First-principles data

| compound | symmetry | system | measured | functional | remark | result |
|---|---|---|---|---|---|---|
| Cl₆TeTl₂ | Fm3̄m | -0.75% biaxial strain in the (001) plane | unstrained Cl6TeTl2 (Fm-3m): volume 28.68 Å³/atom (diffraction) | SevenNet-0 (machine-learned potential) | - | volume per atom 30.9 Å³ per atom |
| AgAlTi | P3m1 | on the lattice of TiCuAl | - | DFT (PBE) | - | C44 47.47 GPa; Hill-averaged Poisson ratio 0.352; aggregate compressional wave velocity V_P 5.984 km/s; transverse acoustic velocity v_T in polycrystalline form 2.862 km/s; Debye temperature (elastic) 388.5 K |
| Mo₃NbS₈ | P6̄m2 | -3% biaxial strain in the (0001) plane | - | GFN1-xTB (tight binding) | doubtful: it relaxed to a cell whose proportions differ from the given one's by over 8% | DOS within ~0.4 eV of E_F 0.220 states/eV per atom; ΔE vs. the undeformed cell 18.18 meV atom⁻¹; mean in-plane stress (negative in compression) -5.966 GPa |
| S₂W | P6₃/mmc | +4.5% biaxial strain in the (0001) plane | unstrained S2W (P63/mmc): smallest direct gap 1.98 eV (300 K, A exciton transition energy, exciton binding not added) | DFT (PBE) | - | calculated minimum direct band gap 1.323 eV |
| Co | Fm3̄m | - | saturation moment per atom 1.7 μB (fcc, approximate value) | DFT (PBEsol) | - | net magnetic moment μ 1.67 μ_B/atom |
| CN₂Zr₃ | P3̄m1 | - | - | DFT (PBEsol) | - | DOS within ~0.2 eV of E_F 0.298 states/eV per atom |
| Cd₂HgSe₄Zn | Cm | - | - | DFT (PBE) | - | lattice constant a 14.29 Å; b lattice parameter 4.300 Å; unit-cell parameter c 7.474 Å; density 5.920 g/cc; avg. NN distance r_NN 2.585 Å; conventional-cell β 99.80 deg |
| C₄HfY | Pmmm | - | - | DFT (PBEsol) | - | lattice constant a 2.733 Å; b lattice parameter 3.615 Å; unit-cell parameter c 6.120 Å; density 8.664 g/cc; avg. NN distance r_NN 1.887 Å; minimum first-shell distance around Y 2.724 Å |
| CoNiRuSi₆ | Imm2 | - | - | PET-OMat-S (machine-learned potential) | - | E_form -0.38 eV per atom |
| hcp Cu | P6₃/mmc | - | - | MACE-MPA-0 (machine-learned potential) | - | energy relative to the face-centred cubic (fcc) structure 4.61 meV atom⁻¹ |
| NbO₅Ta | I4mm | - | - | PW91 | - | calculated minimum direct band gap 1.193 eV |
| SiSn | Fmmm | - | - | DFT (PBEsol) | without LO-TO splitting | highest phonon wavenumber at q = 0 (without LO–TO splitting) 412 1/cm |
| AlB₅P₆ | P6̄m2 | - | - | PBE+D3(BJ) | - | E_form 0.36 eV per atom |
| MoReS₄ | Cm | - | - | PBE+D3(BJ) | - | ⟨d⟩ from the S site to its 3 NNs 2.403 Å |
| FeBi2SnO6 | R3 | - | - | DFT (PBE) | - | DOS within ~0.2 eV of E_F 0.280 states/eV per atom; spin polarization near E_F -100 %; highest spin moment of any atom 3.566 μ_B |
| CrMo₂N₄Nb | P2/m | +1.5% uniaxial strain along [100] | - | DFT (PBEsol) | - | net magnetic moment μ 0.05 μ_B/atom |